Calculated properties

Q: What does LDA give for TiBiO₃ (Pm-3m, No. 221)?
A: The Poisson's ratio (Voigt–Reuss–Hill average) is 0.380, the vL (polycrystal) is 5.744 km s⁻¹, the shear sound speed (polycrystalline) is 2.530 km s⁻¹ and the Debye temperature from elastic constants is 372.6 K.

Q: What does PBEsol give for AuCu3-type ScIn3 (Pm-3m)?
A: The Poisson's ratio (Voigt–Reuss–Hill average) is 0.319, the vL (polycrystal) is 3.721 km s⁻¹, the shear sound speed (polycrystalline) is 1.917 km s⁻¹ and the Debye temperature from elastic constants is 227.7 K.

Q: What does PBEsol+D3(BJ) give for Cd₃ZnS₄ (P-43m, No. 215) (in the Cd₃ZnSe₄ lattice)?
A: The Poisson's ratio (Voigt–Reuss–Hill average) is 0.246, the vL (polycrystal) is 3.927 km s⁻¹, the shear sound speed (polycrystalline) is 2.278 km s⁻¹ and the Debye temperature from elastic constants is 254.5 K.

Task: estimate the PBEsol result for spinel Co2TiO4 (Fd-3m).
Answer: Poisson's ratio (Voigt–Reuss–Hill average) 0.380, vL (polycrystal) 7.126 km s⁻¹, shear sound speed (polycrystalline) 3.134 km s⁻¹ and Debye temperature from elastic constants 485.1 K
Experimentally, Co2TiO4 (Fd-3m) has a longitudinal speed of sound of 6.97 km/s (spinel, polycrystal) and a transverse speed of sound of 3.56 km/s (spinel, polycrystal).

Task: estimate the PBE result for MgCu2-type ZrZn₂.
Answer: Poisson's ratio (Voigt–Reuss–Hill average) 0.283, vL (polycrystal) 4.899 km s⁻¹, shear sound speed (polycrystalline) 2.697 km s⁻¹ and Debye temperature from elastic constants 348.7 K
Experimentally, it has a Debye temperature of 327 K (cubic Laves, MgCu2 type, calorimetric, low-temperature heat capacity).

Task: estimate the PBE result for sulvanite-type Cu₃NbS₄.
Answer: Poisson's ratio (Voigt–Reuss–Hill average) 0.232, vL (polycrystal) 4.305 km s⁻¹, shear sound speed (polycrystalline) 2.543 km s⁻¹ and Debye temperature from elastic constants 302.6 K

Q: What does r2SCAN give for L21 NbRu₂Al?
A: The Poisson's ratio (Voigt–Reuss–Hill average) is 0.271, the vL (polycrystal) is 6.815 km s⁻¹, the shear sound speed (polycrystalline) is 3.818 km s⁻¹ and the Debye temperature from elastic constants is 517.5 K.

Task: estimate the PBE result for cubic PbTiO3 (Pm-3m).
Answer: Poisson's ratio (Voigt–Reuss–Hill average) 0.276, vL (polycrystal) 6.059 km s⁻¹, shear sound speed (polycrystalline) 3.372 km s⁻¹ and Debye temperature from elastic constants 482.3 K
In the lab, PbTiO3 (tetragonal perovskite, P4mm) shows a Poisson's ratio of 0.2. In the lab, PbTiO3 (P4mm) shows a Debye temperature of 337 K (polycrystal, calorimetric, specific heat).

Task: estimate the WC result for half-Heusler ScNiSb (F-43m).
Answer: Poisson's ratio (Voigt–Reuss–Hill average) 0.239, vL (polycrystal) 5.579 km s⁻¹, shear sound speed (polycrystalline) 3.267 km s⁻¹ and Debye temperature from elastic constants 409.1 K

Task: estimate the revPBE result for ScInO₃ (Pm-3m, No. 221).
Answer: Poisson's ratio (Voigt–Reuss–Hill average) 0.345, vL (polycrystal) 5.852 km s⁻¹, shear sound speed (polycrystalline) 2.846 km s⁻¹ and Debye temperature from elastic constants 398.2 K

Task: estimate the PBEsol result for double perovskite Cs₂NaInF₆.
Answer: Poisson's ratio (Voigt–Reuss–Hill average) 0.272, vL (polycrystal) 3.638 km s⁻¹, shear sound speed (polycrystalline) 2.037 km s⁻¹ and Debye temperature from elastic constants 260.3 K

Q: What does r2SCAN give for rock-salt ScN?
A: The Poisson's ratio (Voigt–Reuss–Hill average) is 0.187, the vL (polycrystal) is 10.11 km s⁻¹, the shear sound speed (polycrystalline) is 6.276 km s⁻¹ and the Debye temperature from elastic constants is 915.9 K.
Measurements on it find a Debye temperature of 721 K.

Task: estimate the PBE result for CaTaO₃ (Pm-3m, No. 221).
Answer: Poisson's ratio (Voigt–Reuss–Hill average) 0.348, vL (polycrystal) 6.258 km s⁻¹, shear sound speed (polycrystalline) 3.018 km s⁻¹ and Debye temperature from elastic constants 431.4 K

Q: What does PBEsol give for CePdSn (F-43m, No. 216)?
A: The Poisson's ratio (Voigt–Reuss–Hill average) is 0.336, the vL (polycrystal) is 4.112 km s⁻¹, the shear sound speed (polycrystalline) is 2.042 km s⁻¹ and the Debye temperature from elastic constants is 235.9 K.

Task: estimate the PBEsol result for alpha-Sn (Fd-3m).
Answer: Poisson's ratio (Voigt–Reuss–Hill average) 0.280, HV (empirical estimate) 3.286 GPa, vL (polycrystal) 3.548 km s⁻¹, shear sound speed (polycrystalline) 1.960 km s⁻¹ and Debye temperature from elastic constants 199.2 K
As measured, it has a Debye temperature of 210 K (gray, calorimetric, low-temperature limit). As measured, Sn (I41/amd) has a Poisson's ratio of 0.36, a Knoop hardness of 7.1 kgf/mm² (100 g load, mechanically polished), a longitudinal speed of sound of 3320 m/s (298 K, rolled) and a transverse speed of sound of 1.67 km/s (293 K, isotropic solid).

Task: estimate the PBE result for CuAl₂O₄ spinel.
Answer: Poisson's ratio (Voigt–Reuss–Hill average) 0.394, vL (polycrystal) 7.370 km s⁻¹, shear sound speed (polycrystalline) 3.087 km s⁻¹ and Debye temperature from elastic constants 486.9 K

Task: estimate the PBE result for SrZrO₃ (Pm-3m, No. 221) (in the SrRuO₃ lattice).
Answer: Poisson's ratio (Voigt–Reuss–Hill average) 0.309, vL (polycrystal) 8.609 km s⁻¹, shear sound speed (polycrystalline) 4.527 km s⁻¹ and Debye temperature from elastic constants 650.4 K
Experimentally, unstrained SrZrO3 (Pnma) has a Poisson's ratio of 0.25.

Task: estimate the PBE result for zinc-blende AlP.
Answer: Poisson's ratio (Voigt–Reuss–Hill average) 0.257, HV (empirical estimate) 7.154 GPa, vL (polycrystal) 7.923 km s⁻¹, shear sound speed (polycrystalline) 4.529 km s⁻¹ and Debye temperature from elastic constants 544.5 K
In the lab, AlP (F-43m) shows a microindentation hardness of 5.5 GPa and a Debye temperature of 687 K (300 K).

Task: estimate the revPBE result for Hf₃TiN₄ (Pm-3m, No. 221).
Answer: Poisson's ratio (Voigt–Reuss–Hill average) 0.243, vL (polycrystal) 6.380 km s⁻¹, shear sound speed (polycrystalline) 3.716 km s⁻¹ and Debye temperature from elastic constants 545.6 K

Q: What does r2SCAN give for B1 HfC?
A: The Poisson's ratio (Voigt–Reuss–Hill average) is 0.189, the vL (polycrystal) is 6.389 km s⁻¹, the shear sound speed (polycrystalline) is 3.958 km s⁻¹ and the Debye temperature from elastic constants is 560.9 K.
In experiments on it, the Poisson's ratio is 0.166 (polycrystal, 95% dense, 298 K) and the Debye temperature is 552 K (NaCl type, from elastic constants).

Task: estimate the PW91 result for SrBr2 (Fm-3m) (on the lattice of SrCl2).
Answer: Poisson's ratio (Voigt–Reuss–Hill average) 0.391, vL (polycrystal) 4.111 km s⁻¹, shear sound speed (polycrystalline) 1.737 km s⁻¹ and Debye temperature from elastic constants 190.0 K

Task: estimate the PBEsol result for Si₇C (P-43m, No. 215).
Answer: Poisson's ratio (Voigt–Reuss–Hill average) 0.238, HV (empirical estimate) 10.58 GPa, vL (polycrystal) 8.991 km s⁻¹, shear sound speed (polycrystalline) 5.274 km s⁻¹ and Debye temperature from elastic constants 674.5 K

Task: estimate the PBE result for α′-Ag3In (Pm-3m).
Answer: Poisson's ratio (Voigt–Reuss–Hill average) 0.380, vL (polycrystal) 3.338 km s⁻¹, shear sound speed (polycrystalline) 1.466 km s⁻¹ and Debye temperature from elastic constants 184.7 K

Q: What does r2SCAN give for zinc-blende SiGe?
A: The Poisson's ratio (Voigt–Reuss–Hill average) is 0.203, the HV (empirical estimate) is 9.623 GPa, the vL (polycrystal) is 6.617 km s⁻¹, the shear sound speed (polycrystalline) is 4.039 km s⁻¹ and the Debye temperature from elastic constants is 478.3 K.